Calculated properties

Compound  Space group  Case  Functional  Remark  Highest zone-center phonon [cm⁻¹]  measured
ilmenite nickel titanate  -  under uniaxial strain of -1.5% in the [0001] direction  B3LYP  not the ground state; without LO-TO splitting  710  unstrained NiTiO3 (R-3): highest zone-centre phonon = 705 cm⁻¹ (powder, Raman spectroscopy)
CaMg2P2O8  P-3, No. 147  -  GGA-PBEsol  without LO-TO splitting  1173  -
Au3BiS4  I-42m  -  PET-OMAD-S (machine-learned potential)  without LO-TO splitting  277  -
Y-Ru-Zn compound Y2Ru2Zn  Immm, No. 71  -  GGA-PBEsol  without LO-TO splitting  223  -
Ti2SiC  P4/mmm, No. 123  under uniaxial strain of -1% in the [100] direction  r²SCAN  without LO-TO splitting  551  -
beta-copper gallium oxide  -  -  MACE-MPA-0 (machine-learned potential)  without LO-TO splitting  647  CuGaO2 (rhombohedral delafossite, R-3m): highest zone-centre phonon = 729 cm⁻¹ (Raman spectroscopy)
MgVI4 (magnesium vanadium iodide)  R-3m, No. 166  under uniaxial strain of +2.4% in the [11-20] direction  rVV10  without LO-TO splitting  263  -
AgTeF6  Fm-3m, No. 225  +1.6% equibiaxial strain in (111)  HISS  without LO-TO splitting  531  -
Nb-Ru compound Nb3Ru  Fm-3m, No. 225  under 5 GPa  AM05  without LO-TO splitting  248  -
GaB2N2P  I-4m2  -  vdW-DF2  without LO-TO splitting  883  -
Lu-Co-Al compound Lu2Co2Al  Immm, No. 71  -  r²SCAN  without LO-TO splitting  324  -
Hf-In-Al compound Hf3In2Al  P4/mmm, No. 123  -  HSE  without LO-TO splitting  293  -
ordered RbMg0.5Cd0.5F3  Fm-3m, No. 225  +2.25% equibiaxial strain in (001)  GGA-PBEsol  without LO-TO splitting  471  -
AsS2  C2/m, No. 12  -  MACE-MPA-0+D3(BJ) (machine-learned potential)  without LO-TO splitting  449  -
CsScS2 (cesium scandium sulfide)  P6_3/mmc, No. 194  under uniaxial strain of -4.5% in the [1-100] direction  HSE  without LO-TO splitting  384  -
Ga2AlB2P5  Cm, No. 8  in the Ga2AlB2As5 lattice  MACE-MPA-0 (machine-learned potential)  without LO-TO splitting  485  -